DFT results

crystal & space group & theory & remark & result & lab value \\
\hline
Sc2In2YN5 & Imm2 & GGA-PBEsol & - & mass density 6.405 g/cm3; mean nearest-neighbour distance 2.276 Å; length of lattice vector a 3.274 Å; b 4.660 Å; cell length c 16.26 Å; average distance from the Y site to its 6 nearest neighbors 2.348 Å & - \\
vacancy-ordered double perovskite cesium hexachlorostannate(IV) & - & r²SCAN & - & mass density 3.469 g/cm3; mean nearest-neighbour distance 2.731 Å; length of lattice vector a 10.46 Å; average distance from the Cs site to its 12 nearest neighbors 3.701 Å & a = 10.382 Å \\
In5AlP4As2 & Cm & GGA-PBEsol & - & mass density 4.779 g/cm3; mean nearest-neighbour distance 2.484 Å; length of lattice vector a 7.189 Å; b 12.47 Å; cell length c 7.191 Å; conventional-cell β 109.5 degrees & - \\
NaCu7O4 & P2/m & GGA-PBEsol & - & mass density 5.532 g/cm3; mean nearest-neighbour distance 1.859 Å; length of lattice vector a 3.988 Å; b 6.193 Å; cell length c 6.516 Å; conventional-cell β 97.23 degrees & - \\
CaHgFe4O8 & R3m & GGA-PBE & - & mass density 5.862 g/cm3; mean nearest-neighbour distance 1.989 Å; length of lattice vector a 6.007 Å; cell length c 16.10 Å; average distance from the Hg site to its 4 nearest neighbors 2.211 Å & - \\
Zn6O4SeS & P-3m1 & GGA-PBEsol & - & mass density 6.543 g/cm3; mean nearest-neighbour distance 2.235 Å; length of lattice vector a 3.233 Å; cell length c 15.91 Å; average Zn-site bond length (first coordination sphere) 2.243 Å & - \\
indium(III) arsenide & P4/nmm & PBE+D3(BJ) & - & mass density 6.723 g/cm3; mean nearest-neighbour distance 2.799 Å; length of lattice vector a 4.599 Å; cell length c 4.431 Å; average distance from the As site to its 4 nearest neighbors 2.799 Å & InAs (cubic, F-43m): density 5.67 g/cm³ (298 K) \\
CdMnTe2 & P4/mmm & GGA-PBE & not the ground state & mass density 6.606 g/cm3; mean nearest-neighbour distance 2.976 Å; length of lattice vector a 4.209 Å; cell length c 5.995 Å; minimum nearest-neighbour distance for Cd 2.976 Å & - \\
thallium antimony disulfide & R-3m & r²SCAN & - & mass density 6.250 g/cm3; mean nearest-neighbour distance 2.877 Å; length of lattice vector a 4.019 Å; cell length c 22.23 Å; average distance from the Sb site to its 6 nearest neighbors 2.774 Å & TlSbS2 (weissbergite, P-1): density 5.79 g/cm³ \\
Mo2TiS6 & C2/m & rev-vdW-DF2 & - & mass density 4.411 g/cm3; mean nearest-neighbour distance 2.399 Å; length of lattice vector a 12.98 Å; b 3.236 Å; cell length c 8.267 Å; conventional-cell β 110.5 degrees & - \\
In2CO & P-6m2 & DFT-LDA & - & mass density 7.196 g/cm3; mean nearest-neighbour distance 2.210 Å; length of lattice vector a 3.828 Å; cell length c 4.686 Å; average distance from the In site to its 5 nearest neighbors 2.263 Å & - \\
AgMnO2 & P63/mmc & GGA-PBEsol & not the ground state; doubtful: the run may have ended in a false, metastable or unconverged electronic or spin state & mass density 6.726 g/cm3; mean nearest-neighbour distance 2.021 Å; length of lattice vector a 2.996 Å; cell length c 12.38 Å; average distance from the Mn site to its 6 nearest neighbors 1.995 Å & - \\